Computed values

[HSE] Sc2Se2Te (R-3m, no. 166), 2D sheet, 2-layer slab: calculated E_g^dir = 2.337 eV
[GGA-PBEsol] Cd2Zn2S3Te (P3m1), Sb substituting for Te, 1 in 4 (remark: doubtful: the moment doesn't fit the electron count, so bands are partly filled on this k-mesh): calculated energy separation between the highest filled and lowest empty states = 0.000 eV
[HSE06@PBE] ordered Ga0.5Al0.5P0.5Sb0.5, (11-20)-oriented film, ~8 Å thick, indexed on the ordered crystal's axes: calculated E_g^dir = 1.739 eV
[PBE+D3(BJ)] ordered Sn0.5Ge0.5Sb2Se4 (Cm, no. 8): average layer-to-layer distance = 12.96 Å
[DFT-LDA] TaMoN2 (Pmm2, no. 25): near-Fermi-level density of states (DOS, window half-width ≈ 0.4 eV) = 0.373 states/eV per atom
[GGA-PBEsol] rock-salt HfN (Fm-3m), P substituting for N, 1 in 16: energy of substitution = 3.7 eV
[r²SCAN] alpha-Ti3AlC2 (remark: doubtful: the average over energy may be far from the value at the Fermi level itself, and can even change the other way): near-Fermi-level density of states (DOS, window half-width ≈ 0.4 eV) = 0.292 states/eV per atom
[DFT-LDA] AgTcO4 (I41/a, no. 88), (001) slab, 5.5-Å-thick slab: EA = 6.0 eV
[GGA-PBEsol] Pt6Au5Zn (P-6m2, no. 187), Ag substituting for Au (site 2 of 3), doped with 6.67% silver: unit cell dimension a = 2.783 Å, lattice parameter c = 27.97 Å, average nearest-neighbor distance at the 12-coordinate dopant site = 2.824 Å, change in cell volume per atom = -0.116 %
[WC] FeB2 (Pnma), (100) surface, 11.9 Å film: work function = 5.3 eV
[HSE03] ordered In0.5Ga0.5Se (P-3m1, no. 164), 2D sheet, number of layers: 1 (remark: doubtful): EA = 4.1 eV
[BLYP] GaNbO4 (I-4m2, no. 119), (100) slab, 3.8-Å-thick slab (remark: doubtful: it includes the strain energy of another functional's geometry): surface energy σ = 0.4 J/m^2
[GGA-PBE] Co3Cu (I4/mmm, no. 139), (100) slab, 7.0-Å-thick slab: work function = 4.7 eV
[PBE0] ordered Sn0.25Si0.75 (P3m1, no. 156): calculated maximum bandgap in the neighbourhood of the Fermi energy = 1.479 eV, calculated energy separation between the highest filled and lowest empty states = 1.479 eV
[HSE] alpha-TiCl3 (R-3, no. 148), 2D sheet, 2-layer slab: calculated band gap = 2.5 eV
[SevenNet-0 (machine-learned potential)] Fe2CoAl (P4/mmm, no. 123), neutral N in an interstitial position, 32-site supercell, all Δμ = 0 relative to the elemental phases: formation energy E_f = -0.5 eV
[GGA-PBEsol] ordered Mg0.25Zn0.75O (Cm, no. 8), Sn substituting for Zn (site 3 of 3), substituted fraction x = 1/18: calculated maximum bandgap in the neighbourhood of the Fermi energy = 0.713 eV, calculated energy separation between the highest filled and lowest empty states = 0.566 eV; vs experimental value: Mg0.25Zn0.75O (alloy, wurtzite, P63mc): band gap = 3.8 eV (film, 300 K, optical absorption)
[GGA-PBE] Rh, (001) slab, 3.8-Å-thick slab: work function = 5.2 eV; vs experimental value: Rh (Fm-3m): work function = 4.65 eV
[GGA-PBEsol] ordered InSe0.5S0.5 (Pmn21, no. 31): electron effective mass = 0.21 mₑ
[GGA-PBEsol] SnSiO4 (Cmmm): bulk modulus K = 241 GPa
[GGA-PBEsol] Mg2Hg (Pnma, no. 62), (100) slab, 12.2-Å-thick slab: work function = 3.6 eV
[GGA-PBEsol] Sc2Ta2GaAs (F222, no. 22), neutral Ga on the As site, 36 atoms/cell: near-Fermi-level density of states (DOS, window half-width ≈ 0.4 eV) = 0.567 states/eV per atom
[PET-OMAD-S (machine-learned potential)] HfWO4 (Pmn21, no. 31): volume per atom = 12 Å³/atom
[GGA-PBEsol] HAlS2, 2D sheet: average in-plane Young's modulus of the sheet = 79.21 N/m
[GGA-PBEsol] HfMoN2 (P-6m2, no. 187): formation enthalpy = -1.1 eV/atom
[GGA-PBE] ordered Ga0.25Al0.75As (P-3m1, no. 164), (11-20) slab, 7.5-Å-thick slab (remark: doubtful: it includes the strain energy of another functional's geometry): surface energy σ = 0.3 J/m^2
[HSE] IrO2, (001)-oriented film, slab thickness of about 10 Å (remark: doubtful: this k-mesh is coarse for a metal): work function = 5.3 eV
[PET-OMat-S+D3(BJ) (machine-learned potential)] GaAlP2 (R3m), neutral Ga interstitial, 28-atom cell, from the pure elements: formation energy E_f = 3.2 eV
[r²SCAN] InAl2BSb4 (R3m, no. 160), Si substituting for B, substituted fraction x = 1/4: energy of substitution = -1.2 eV
[PBE+D3(BJ)] WMo3STe7 (Pm), neutral Te vacancy (site 4 of 7), 48-atom cell: near-Fermi-level density of states (DOS, window half-width ≈ 0.4 eV) = 0.368 states/eV per atom
[PBE+D3(BJ)] Mo2SSe3 (Pmn21), sheet, 1 layer: formation enthalpy = -0.7 eV/atom
[r2SCAN+D3(BJ)] ordered InSe0.75S0.25 (Cm, no. 8): electron effective mass = 0.13 mₑ